First-principles data

1. magnesia (MgO), (001) in-plane biaxial strain of -0.8%: PBE crystal density 3.532 g/cc, average nearest-neighbor distance 2.106 angstrom, minimum first-shell distance around Mg 2.106 angstrom, maximum distance from Mg to its first-shell neighbors 2.135 angstrom, strain perpendicular to the (001) plane 0.542 % [experimental value: unstrained MgO (periclase, Fm-3m): density = 3.56 g/cm³ (listed as specific gravity)]
2. Mn3PtZn4 (Cmmm): LDA net magnetization 1.08 μ_B/atom
3. Hf3S4Se2 (P-3m1), +0.75% shear strain between [0001] and [1-100]: rev-vdW-DF2 energy relative to the unstrained structure 0.074 meV atom⁻¹, shearing stress (τ) 0.082 GPa
4. 6H-silicon carbide: Tersoff (force field) Voigt–Reuss–Hill shear modulus 182.1 GPa, Hill-averaged Young's modulus 430.0 GPa, stiffness matrix element C11 485.0 GPa, stiffness matrix element C12 123.4 GPa, stiffness matrix element C13 64.47 GPa, stiffness matrix element C33 544.1 GPa [experimental value: shear modulus = 194 GPa (6H, ceramic, representative of fully dense polycrystal), Young's modulus = 450 GPa (6H, approximate value), C11 = 500 GPa (6H, 300 K, ultrasonic resonance), C12 = 95 GPa (6H, single crystal), C13 = 50 GPa (6H, single crystal), C33 = 565 GPa (6H, single crystal)]
5. PdNiGe<sub>2</sub> (No. 11): PBE DOS near E<sub>F</sub> (about ±0.2 eV) 0.351 states/eV per atom
6. WNb (No. 221): PBEsol (remark: without LO-TO splitting) top zone-centre optical mode 237 cm-1
7. CaBi<sub>2</sub> (No. 63): PBE DOS near E<sub>F</sub> (about ±0.2 eV) 0.396 states/eV per atom
8. TiNb<sub>3</sub>Co<sub>4</sub> (No. 123), (001) in-plane biaxial strain of +1%: PBE DOS near E<sub>F</sub> (about ±0.2 eV) 0.941 states/eV per atom, spin polarisation in the vicinity of the Fermi level 34.62 %, largest atomic spin magnetic moment 1.319 Bohr magnetons, energy relative to the unstrained structure 2.002 meV atom⁻¹, avg. in-plane stress (+ = tension) 2.348 GPa
9. Sn3S5Se (Cm), +2.25% shear strain between [100] and [010]: PBE+D3(BJ) electron effective mass m* 0.37 m_e
10. ordered K<sub>0.5</sub>Li<sub>0.5</sub>TaO<sub>3</sub> (No. 146), (0001) in-plane biaxial strain of +2.4%: CHGNet 0.3.0 (machine-learned potential) volume 13.3 Å^3/atom
11. HfNbN2 (I41/amd), on the lattice of TiNbN2: PBE average nearest-neighbor distance 2.163 angstrom, average nearest-neighbor distance at the 6-coordinate Hf site 2.167 angstrom
12. ordered MoS<sub>1.5</sub>Se<sub>0.5</sub> (No. 12), (100) in-plane biaxial strain of +0.8%: PET-MAD-S 1.6+D3(BJ) (machine-learned potential) volume 18.9 Å^3/atom
13. ordered NiGe<sub>0.5</sub>Si<sub>0.5</sub> (No. 31), +3% [100] uniaxial strain: PET-OMat-S (machine-learned potential) volume 12.9 Å^3/atom
14. MgAuGa (No. 189), (11-20) in-plane biaxial strain of -2%: LDA DOS near E<sub>F</sub> (about ±0.2 eV) 0.285 states/eV per atom
15. Zn<sub>2</sub>PH (No. 187): LDA DOS near E<sub>F</sub> (about ±0.2 eV) 0.085 states/eV per atom
16. Co<sub>3</sub>PdSi<sub>4</sub> (No. 146): SevenNet-l3i5 (machine-learned potential) Voigt–Reuss–Hill shear modulus 50.82 GPa, Hill-averaged Young's modulus 141.4 GPa, stiffness matrix element C11 295.4 GPa, stiffness matrix element C12 175.6 GPa, stiffness matrix element C13 180.0 GPa, stiffness matrix element C33 284.6 GPa
17. cubic STO, -1.6% [111] uniaxial strain: PET-OMAD-S (machine-learned potential) volume 11.7 Å^3/atom [experimental value: unstrained SrTiO3 (Pm-3m): volume = 11.85 Å³/atom (diffraction)]
18. ordered KTa<sub>0.5</sub>Nb<sub>0.5</sub>O<sub>3</sub> (No. 160): HSE06@PBE calculated minimum direct band gap 3.756 eV
19. Pd2RuPtGe4 (Pm, monoclinic): optB88-vdW DOS near E<sub>F</sub> (about ±0.2 eV) 0.329 states/eV per atom
20. Co3 Ge1 Hf1 Si3 Ti1 (Pm), [010], [001] shear strain component = +4.5%: MACE-MPA-0 (machine-learned potential) (remark: doubtful: it relaxed to a cell whose proportions differ from the given one's by over 8%) energy relative to the unstrained structure 5.807 meV atom⁻¹, shearing stress (τ) 3.011 GPa
21. NbWS<sub>4</sub>, 2D form, in-plane ε<sub>xx</sub> = ε<sub>yy</sub> = +1%: LDA DOS near E<sub>F</sub> (about ±0.2 eV) 0.438 states/eV per atom, energy relative to the unstrained structure 3.107 meV atom⁻¹, average in-plane stress (tensile positive) 1.622 N/m
22. ordered AlP<sub>0.5</sub>As<sub>0.5</sub> (No. 115): RPBE lowest zone-center optical phonon frequency (negative if imaginary) 124.2 cm-1
23. zirconium molybdate (ZrMo<sub>2</sub>O<sub>8</sub>), 2D form, in-plane ε<sub>xx</sub> = ε<sub>yy</sub> = +0.5%: LAK conduction band minimum below the vacuum level 5.41 eV
24. Zr<sub>5</sub>Ge<sub>3</sub> (No. 193), +3% strain along the [0001] axis, no transverse cell relaxation: PBEsol average nearest-neighbor distance 2.771 angstrom, minimum first-shell distance around Ge 2.741 angstrom, maximum distance from Ge to its first-shell neighbors 3.370 angstrom